At the PBEsol level, Ta6SnSi (Pm-3) shows a theoretical energy gap of 0.00 eV.

At the PBEsol level, the (010) surface of monoclinic NaOH (P21/m) (10.1 Å film) shows a theoretical energy gap of 2.66 eV.

According to SCAN, the Ge₂SiC₃ (010) surface (Cm, no. 8) (4.8 Å thick film) has a theoretical energy gap of 0.00 eV.

In the lab, bulk Al2O3 (θ, C2/m) shows a band gap of 7.4 eV. At the PBEsol level, the (001) surface of theta-Al2O3 (C2/m) (5.4 Å film) shows a theoretical energy gap of 3.19 eV.

According to HSEsol, CdPbSeTe (P3m1) has a theoretical energy gap of 1.13 eV.

In the lab, WMoS4 (alloy, P63/mmc) shows an optical gap of 1.87 eV (1 layer, reflectance contrast at room temperature). According to HSE06@PBE, a 2D sheet of WMoS₄ (tungsten molybdenum sulfide) (Cm, no. 8) (1L) has a theoretical energy gap of 2.35 eV.

At the r2SCAN level, Li₄C₂PN₃ (Amm2, no. 38) shows a theoretical energy gap of 2.43 eV.

According to PBEsol, a (001)-oriented surface of LaTiGe₂ (lanthanum titanium germanide) (Cmcm, no. 63) (4.1 Å thick film) has a theoretical energy gap of 0.00 eV.